| Crystal | Space group | Case | experimental value | Method | Result |
|---|---|---|---|---|---|
| Sn | Cmmm | - | Sn (tetragonal, I41/amd): cohesive energy = 3.14 eV per atom; Sn (white tin (tetragonal), I41/amd): density = 7.31 g/cm³ | r2SCAN meta-GGA | crystal density 5.43 g/cm3; formation energy with respect to competing phases 52 meV per atom; cohesive energy (E_coh) 3.21 eV/atom; DOS at the Fermi level 0.00 per eV per atom |
| NaLiSi₃O₇ | Pca2₁ | - | - | r2SCAN meta-GGA | crystal density 2.47 g/cm3; formation energy with respect to competing phases 23 meV per atom; cohesive energy (E_coh) 5.86 eV/atom |
| Na₂Pd₂Sn | P3̄m1 | - | - | r2SCAN meta-GGA | calculated bandgap 0.0 eV |
| Lu₃AlO₆ | R3̄ | - | - | r²SCANh | volume 12 A^3/atom |
| Mn2UO6 | P42/mnm | - | - | r²SCAN+U | E_f -2.5 eV/atom |
| Li2MnH4 | Pbam | - | - | r2SCAN meta-GGA | crystal density 2.01 g/cm3; formation energy with respect to competing phases 34 meV per atom; cohesive energy (E_coh) 2.50 eV/atom |
| Cu₂CdHfTe₄ | P4̄2m | - | - | r²SCAN with spin-orbit coupling | ΔSO (r2SCAN+SOC) 0.240 eV; r²SCAN spin-splitting energy ΔE at the VBM 0.000 meV; r2SCAN-calculated Rashba SOC parameter α of the VB edge 0.02 eV Å; r2SCAN spin splitting at the conduction band minimum 26 meV; CBM Rashba splitting parameter calculated with r²SCAN 0.41 eV Å |
| LiFeNbO₄ | Imm2 | - | - | r²SCAN+U | E_f -2.4 eV/atom |
| Li₃ScCl₆ | C2/m | - | - | DFT (PBE) | crystal density 2.13 g/cm3; formation energy with respect to competing phases 30 meV per atom; cohesive energy (E_coh) 3.72 eV/atom |
| In2S3 | Pmmn | - | In2S3 (I41/amd): density = 4.63 g/cm³, cohesive energy = 3.45 eV per atom (heats of formation) | DFT (PBE) | crystal density 3.58 g/cm3; formation energy with respect to competing phases 48 meV per atom; cohesive energy (E_coh) 3.27 eV/atom |
| TiWC₂ | P6₃/mmc | compare: mixture | - | PBE against the same mixture | PBE energy relative to the mixture of competing phases -9 meV per atom |
| BaCr₂As₂ | I4/mmm | - | ordered moment = 1.88 μB (for Cr, at 2 K, by neutron diffraction, on a powder) | r2SCAN meta-GGA | largest site-resolved magnetic moment 3.17 μB; Js 0.00 T; magnitude of the spin polarization at the Fermi level 0.0 %; FM stabilisation energy against the most favourable competing order -134 meV per magnetic atom |